Y5Pb3 (P63/mcm): calculated and measured properties

Formation energy
- calculated, RPBE: -0.568 eV/atom
- calculated, BEEF-vdW: -0.529 eV/atom
- calculated, revPBE: -0.575 eV/atom
- calculated, DFT-HSE06: -0.739 eV/atom
- calculated, HSE06, corrected for spin-orbit coupling: -0.757 eV/atom
- calculated, DFT-PBEsol: -0.676 eV/atom
- calculated, vdW-DF-cx: -0.652 eV/atom
- calculated, DFT (LDA): -0.684 eV/atom
- calculated, r2SCAN+D4: -0.747 eV/atom
- calculated, PBE0: -0.752 eV/atom
- calculated, DFT-r2SCAN: -0.743 eV/atom
- calculated, r2SCAN, corrected for spin-orbit coupling: -0.76 eV/atom
- calculated, HSEsol: -0.787 eV/atom
- calculated, DFT-PBE: -0.596 eV/atom
- experiment: -518.4 kJ/mol, or -0.6716 eV/atom (formation enthalpy, high-temperature direct synthesis calorimetry)
- experiment: -519 kJ/mol, or -0.672 eV per atom (formation enthalpy, give or take 0.037, by direct synthesis calorimetry)